tetragonal ordered Ga0.2Al0.8Sb [I-4, No. 82], neutral Ga antisite on the Al site, 30-atom simulation cell
functional: B3LYP
calculated largest eigenvalue gap in the neighborhood of the Fermi level: 2.022 eV
calculated HOMO-LUMO energy gap ΔEHL: 2.022 eV
lab value: Ga0.2Al0.8Sb (alloy, F-43m): band gap 1.49 eV (300 K, cast ingot, p-type 8.6e17 to 2.8e18 cm-3, optical)

orthorhombic TiGe (001) [Cmcm, No. 63], 16.5 Å thin film
functional: optB86b-vdW
calculated energy gap: 0.00 eV

triclinic ordered Ga0.7Al0.3 [P-1, No. 2], neutral Ga vacancy (site 3 of 4), 30-atom supercell, Ga-rich conditions
functional: vdW-DF2
remark: doubtful: it includes the strain energy of another functional's geometry
defect formation energy: -0.95 eV

monoclinic Zn2Fr2Te3 (010) [C2/m, No. 12], 8.9 Å thin film
functional: PET-MAD-S 1.6 (machine-learned potential)
remark: doubtful: the cells may differ in a second way, such as a distortion that only some of them made, so their differences needn't come from the stated change
surface energy per unit area: 0.19 J/m²

orthorhombic Zr3N2 [Immm, No. 71], neutral N vacancy, 35-atom simulation cell
functional: r²SCAN+SOC
average DOS within approximately ±0.4 eV of the Fermi level: 0.445 states/eV per atom

trigonal InHgCsCl6 (11-20) [P312, No. 149], 6.8 Å thin film
functional: HISS
IP: 8.93 eV

Fe5Al8 [I-43m]
functional: PBEsol+DMFT
maximum long-time d-shell magnetic moment in the paramagnetic phase: 1.315 Bohr magnetons
largest equal-time local magnetic moment of any d shell: 2.054 Bohr magnetons

hexagonal Y3Ge5 [P-62c, No. 190]
functional: r²SCAN+rVV10
average DOS within approximately ±0.4 eV of the Fermi level: 0.280 states/eV per atom

orthorhombic W3Nb3Ta4 [Amm2, No. 38]
functional: DFT (PBEsol)
ΔHf: -0.05 eV per atom

tetragonal Cu6TiGeSe8 [I-4m2, No. 119], I-on-Se substitution (next to 3 Cu and 1 Ti), 1 out of 16
functional: PET-OMAD-S (machine-learned potential)
ΔE_sub: -0.37 eV

CoFe2Mn3, (010) surface slab, approximately 8 Å thick, indexed in the ordered unit cell, with Pt on the outermost Mn sites
functional: r2SCAN meta-GGA
calculated energy gap: 0.00 eV

TlHSnF6 [P1], neutral Tl vacancy, 36-atom cell, from the pure elements
functional: HSE06 hybrid DFT
remark: doubtful: it includes the strain energy of another functional's geometry
defect formation energy: 4.00 eV

RbKNaSb [F-43m], Sn substituting for Sb, 1 in 8
functional: ωB97X
M_tot per cell: 1 Bohr magnetons
maximum atom-resolved spin moment: 0.251 Bohr magnetons

cubic Co4FeZr [F-43m, No. 216], neutral Fe vacancy, 24-atom simulation cell
functional: HSE12s
average DOS within approximately ±0.4 eV of the Fermi level: 0.294 states/eV per atom
degree of spin polarisation around EF: 9.98 %
M_tot per cell: 37.88 Bohr magnetons
maximum atom-resolved spin moment: 3.484 Bohr magnetons

orthorhombic copper metagermanate [Pmma, No. 51]
functional: HSE06+D3(BJ)
remark: not the ground state
calculated largest eigenvalue gap in the neighborhood of the Fermi level: 3.393 eV
calculated HOMO-LUMO energy gap ΔEHL: 3.393 eV
maximum atom-resolved spin moment: 0.751 Bohr magnetons
lab value: optical gap 3.5 eV (roughly, at an unstated temperature, from the absorption edge)

tetragonal Pt2MnSc (100) [I4/mmm, No. 139], 6.1 Å thin film
functional: HSE06 hybrid DFT
remark: doubtful: it includes the strain energy of another functional's geometry
surface energy per unit area: 1.59 J/m²

Mg3Al2GeO8 [Cm], neutral O vacancy (site 6 of 8), 28-atom cell
functional: HSE06 hybrid DFT
calculated largest eigenvalue gap in the neighborhood of the Fermi level: 2.625 eV
calculated HOMO-LUMO energy gap ΔEHL: 1.700 eV

tetragonal Sn2YMg [P4/mmm, No. 123], neutral Mg vacancy, 32-atom simulation cell, with respect to the elemental phases
functional: r2SCAN meta-GGA
defect formation energy: 0.55 eV

Y3Fe4Si4 [I-43m], neutral Y vacancy, 33-atom cell
functional: HISS
average DOS within approximately ±0.4 eV of the Fermi level: 0.454 states/eV per atom

tetragonal HfGeS [P4/nmm, No. 129]
functional: HSE06 hybrid DFT
remark: doubtful: it includes the strain energy of another functional's geometry
ΔHf: -1.17 eV per atom

monoclinic Mo4W2TaTi2 (100) [C2/m, No. 12], 12.7 Å thin film
functional: HSE12s
electron work function: 4.23 eV

orthorhombic InNbTi2 (001) [Cmcm, No. 63], 4.7 Å thin film
functional: AM05
calculated energy gap: 0.00 eV

orthorhombic Cu6NiPt5 [Immm, No. 71]
functional: rMS-RPBEl
remark: doubtful: it includes the strain energy of another functional's geometry
ΔHf: -0.10 eV per atom

SrCuMnSe3 [Cmcm], neutral Se interstitial, 36-atom cell, from the pure elements
functional: PET-OMat-S (machine-learned potential)
defect formation energy: 1.08 eV